At the HSE06 with spin-orbit coupling level, AlAs (aluminum arsenide) (using the r²SCAN-relaxed structure) shows a calculated band gap Eg of 2.0 eV. As measured, it has a band gap of 2.16 eV (cubic, indirect).
At the HSEsol level, rock-salt YN [Fm-3m] shows a calculated band gap Eg of 1.0 eV. Measurements on YN (Fm-3m) find a band gap of 1.5 eV.
At the PBE0 level, AgPd(IO3)3 [P-1] (using the r²SCAN-relaxed structure) shows a calculated band gap Eg of 4.1 eV.
At the r²SCAN+D4 level, BaGa2Ge2O8 [P2_1/c] shows a calculated band gap Eg of 4.1 eV.
At the HSE06 level, Fe2BP3O12 [P6_3/m] (lattice parameters and atomic positions from r2SCAN+U) shows a calculated band gap Eg of 4.1 eV.
According to B3LYP, TlTiO(PO4) [Pna21] has a calculated band gap Eg of 4.5 eV.
At the HSE06+D3 level, Eu2W3O12 (europium tungsten oxide) [C2/c] (remark: D3 may have made this false) shows a calculated band gap Eg of 3.5 eV.
According to HSE06, TlInP2Se6 [P-1] (geometry optimized at the r²SCAN+rVV10 level) (remark: it relaxed far from the starting structure) has a calculated band gap Eg of 2.2 eV.
According to G0W0@r²SCAN, Cs3Bi2I6Cl3 [P-3m1] (geometry optimized at the r²SCAN+rVV10 level) has a calculated band gap Eg of 3.5 eV. In the lab, it shows a band gap of 2.07 eV.
According to HSE06, corrected for spin-orbit coupling, Tl3VS4 [I-43m] has a calculated band gap Eg of 2.6 eV. Experiment gives Tl3VS4 (I-43m) a band gap of 1.76 eV (cubic, photoconductivity).
According to an optimally tuned hybrid with spin-orbit coupling, kesterite Cu2ZnSnS4 (using the r²SCAN-relaxed structure) has a calculated band gap Eg of 1.4 eV.
At the HSE06 level, EuB6 (europium boride) [Pm-3m] shows a calculated band gap Eg of 0.0 eV.
According to BLYP, Ba2SmInSe5 (barium samarium indium selenide) [Cmc2_1] (remark: 4f levels left out) has a calculated band gap Eg of 1.1 eV.
According to HSE06, rock-salt EuO (using the r²SCAN-relaxed structure) has a calculated band gap Eg of 0.0 eV. When EuO (Fm-3m) is measured, the band gap is 1.12 eV.
According to evGW0, AuTeI [P2_1/c] (geometry optimized at the r²SCAN+rVV10 level) has a calculated band gap Eg of 1.6 eV. Measurements on it find an optical gap of 0.9 eV (approximate value, spectral reflectance).
At the HSEsol level, xenotime TbPO4 (remark: 4f levels left out) shows a calculated band gap Eg of 7.9 eV.